At the optB88-vdW level, ScRbO2 (P63/mmc) shows a calculated minimum direct band gap of 0.942 eV.

According to HISS, α-gallium nitride (remark: without LO-TO splitting) has a top zone-centre optical mode of 745 cm^-1. Measurements on it find a highest zone-centre phonon of 692 cm⁻¹ (300 K, inelastic x-ray scattering).

According to DFT (PBEsol), Li2Ga2Se3Te (C2) (-2% biaxial strain in the (010) plane) has a softest optical mode frequency at q = 0 (negative if unstable) of 58.50 cm^-1, a one-third of the trace of the high-frequency dielectric tensor of 6.504 and a n∞ (orientational average) of 2.550.

According to HSE06 hybrid DFT, Mo4GaGeC2 (P-6m2) (remark: doubtful: it includes the strain energy of another functional's geometry) has a formation energy of -0.1 eV atom⁻¹.

At the r2SCAN+D3(BJ)-ATM level, AgZnAsO4 (I-4) shows a calculated minimum direct band gap of 2.038 eV.

According to r2SCAN meta-GGA, YPdZn2Al (Imm2) has a calculated bandgap energy of 0.0 eV.

At the DFT (PBEsol) level, CsRbLiSb (P21/m) shows a softest optical mode frequency at q = 0 (negative if unstable) of 38.42 cm^-1.

At the optB88-vdW level, MgScZr2 (Pmm2) shows a N(E) within ~0.2 eV of EF of 1.034 states/eV per atom and a mean carrier speed at the Fermi energy of 2.250 10⁵ m/s.